AMSET without the carriers' screening of phonons (r2SCAN's bands fitted to HSE06's, with spin-orbit coupling) gives chalcopyrite BeSiAs₂ an n-type carrier mobility at 600 K computed with AMSET of 250 cm² V⁻¹ s⁻¹, an AMSET power factor at 600 K and optimal electron doping of 60.3 μW/(cm K²), an n-type Seebeck coefficient S (10¹⁹ cm⁻³, 600 K, AMSET) of -397 μV/K, a peak dimensionless figure of merit for electron carriers at 600 K with an assumed phonon thermal conductivity κph of 1.68, an electron drift mobility along the second-best axis at T = 600 K from AMSET of 227 cm² V⁻¹ s⁻¹ and a Fröhlich scattering rate for electrons in the pristine material at 600 K of 15.5 per ps.

r²SCAN gives YPt2Au3 [P6/mmm] a bulk elastic modulus of 158 GPa.

r²SCAN gives α-Al₂O₃ [R3̄c, no. 167] an elastic shear modulus of 165 GPa and a Young's modulus of 407 GPa. When it is measured, the shear modulus is 162 GPa (isotropic average) and the Young's modulus is 380 GPa (α).

r2SCAN+D4 gives NbSe₅ [Cmcm, no. 63] a minimum plasma frequency over polarization directions of 0.76 eV, a ratio of the two largest principal plasma energies (smaller/larger) of 0.87, a solar-weighted absorptance of a planar surface of 57 %, a negative of the ratio of the real to the imaginary part of the permittivity at 633 nm of 0.00, a R at 633 nm of 42 % and a 633 nm reflectivity contrast between light polarizations of 27 points.

Meep, on PBEsol predicts that Ti₆In₂O [C2/m, no. 12] (gap: HSE06, wavelength: 248, period: 100, width: 30, height: 150) has a polarization extinction ratio (PER) of the wire grid at 248 nm of 27.9 dB and a transmission of the wire grid at 248 nm of 46 %.

r²SCAN predicts that ZnInON [P3m1] (temperature: 300) has a phonon thermal conductivity κph in the direction where it is highest, from the Boltzmann equation with r2SCAN at 300 K of 25.17 W m-1 K-1, a directionally averaged lattice thermal conductivity κl at 300 K for a monoisotopic composition (Peierls–Boltzmann equation, r2SCAN) of 22.45 W m-1 K-1, a τ_4ph⁻¹/τ_tot⁻¹ for heat-carrying modes (r2SCAN-BTE, T = 300 K) of 10.3 %, a phonon mean free path at 50% cumulative lattice thermal conductivity at 300 K (BTE, r2SCAN) of 114.5 nm, a BTE-calculated LTC along the a axis at 300 K using r2SCAN of 20.40 W m-1 K-1 and a lattice thermal conductivity along the b axis at 300 K (BTE, r2SCAN) of 20.40 W m-1 K-1.

r2SCAN+rVV10 gives CsTlTe₅ [Cmcm, no. 63] a volume per atom of 38 Å³/atom.

r2SCAN+rVV10 gives the (102) face of YBiTe [Pnma, no. 62] a γ_surf of 0.7 J/m².

r²SCAN gives RbLaSe₄ [P4/nbm, no. 125] a phonon thermal conductivity κph in the direction where it is highest, from the Boltzmann equation with r2SCAN at 300 K of 1.67 W m-1 K-1.

r²SCAN gives Pb₃Ti₂O₇ [Imm2, no. 44] a volume per atom of 15 Å³/atom.

r2SCAN with independent particles and r2SCAN0's gap, at 589 nm gives YHfF₇ [P2₁, no. 4] (gap: own, wavelength: 589, thickness: 500) a real part of the refractive index at 589 nm (provided the direct gap exceeds the photon energy) of 1.446 and a double refraction at 589 nm (if that is longer than the direct-gap wavelength) of 0.012.

r²SCAN predicts that B20 NiSi has a volume per atom of 11 Å³/atom. As measured, NiSi (Pnma) has a volume of 12.09 Å³/atom (diffraction).

DD-r2SCANH with spin-orbit coupling predicts that CaGe₆N₈ [Imm2, no. 44] has a calculated energy gap of 4.9 eV.

r2SCANh predicts that BaZnCl4 [Pnna] has an enthalpy of formation of -2.2 eV/atom.

DD-RSH-CAM with spin-orbit coupling gives Lu₂Zr₂O₇ [C2/m, no. 12] a calculated energy gap of 7.4 eV.

r2SCAN+rVV10 gives InAsSe [Pnma, no. 62] a phonon thermal conductivity κph in the direction where it is highest, from the Boltzmann equation with r2SCAN at 300 K of 10.93 W m-1 K-1.